First-principles data

crystal  symmetry  system  functional  remark  result  lab value
rhombohedral CdMg₄S₃Se₂  R3m, rhombohedral  -  optB86b-vdW  -  calculated minimum direct band gap 2.104 eV  -
triclinic GeSiO₄  P1, triclinic  P1 order with 25% unlike pairs  HSE06@PBE  -  calculated VBM–CBM gap 5.74 eV  -
orthorhombic Pb₂SnTiO₆  Amm2, orthorhombic  -  PBE+U  -  V/N 15.0 Å^3/atom  -
trigonal InGa₃Te₄  P3m1, trigonal  -  PBE+D3(BJ)  -  V/N 31.1 Å^3/atom  -
hexagonal Laves phase CaMg₂  -  -  MACE-MPA-0 (machine-learned potential)  -  V/N 28.4 Å^3/atom  volume 28.74 Å³/atom (293 K, diffraction)
TaSnSe4  -  sheet  PBE  -  work function 5.19 eV  -
tetragonal HfZrO₄  I4₁/a, tetragonal  -  PBE  doubtful: it includes the strain energy of another functional's geometry  structural energy difference relative to the P21 form 48.94 meV/atom  -
tetragonal Ca₃PbF₈  P4/mmm, tetragonal  +1.8% shear strain between [110] and [001]  PBE  -  average electron effective mass 1.39 m_e  -
rhombohedral PbZnSSe  R3m, rhombohedral  -  BLYP  -  calculated minimum direct band gap 1.365 eV  -
monoclinic Ge₂STe  Pm, monoclinic  +2% biaxial strain in the (001) plane  PBEsol  -  distance from germanium to the furthest atom in its first coordination sphere 2.548 Å; perpendicular strain ε_⊥ along the (001) normal -0.116 %  -
Ge2SeTe  R-3m  -  PET-MAD-S 1.6 (machine-learned potential)  -  V/N 24.5 Å^3/atom  -
orthorhombic Zr₂CO  Imma, orthorhombic  -  SevenNet-0 (machine-learned potential)  -  compression modulus 221 GPa  -
GeSi8C  Imm2  +1.12% shear strain between [010] and [100]  LAK  -  calculated VBM–CBM gap 0.18 eV  -
SiGe  I-4m2  -  PBEsol  -  theoretical density 5.032 g/cm3; average distance from each atom to its closest neighbor 2.558 Å; lattice parameter a 4.930 Å; c lattice constant 2.735 Å; average nearest-neighbor distance at the 6-coordinate Ge site 2.617 Å  -
orthorhombic MgGeV₂O₈  Amm2, orthorhombic  -  LDA  doubtful  average electron effective mass 1.18 m_e  -
orthorhombic ScAlNb₂O₈  C222, orthorhombic  -  r²SCAN  doubtful  hole eff. mass (directional harmonic avg.) 3.397 m_e  -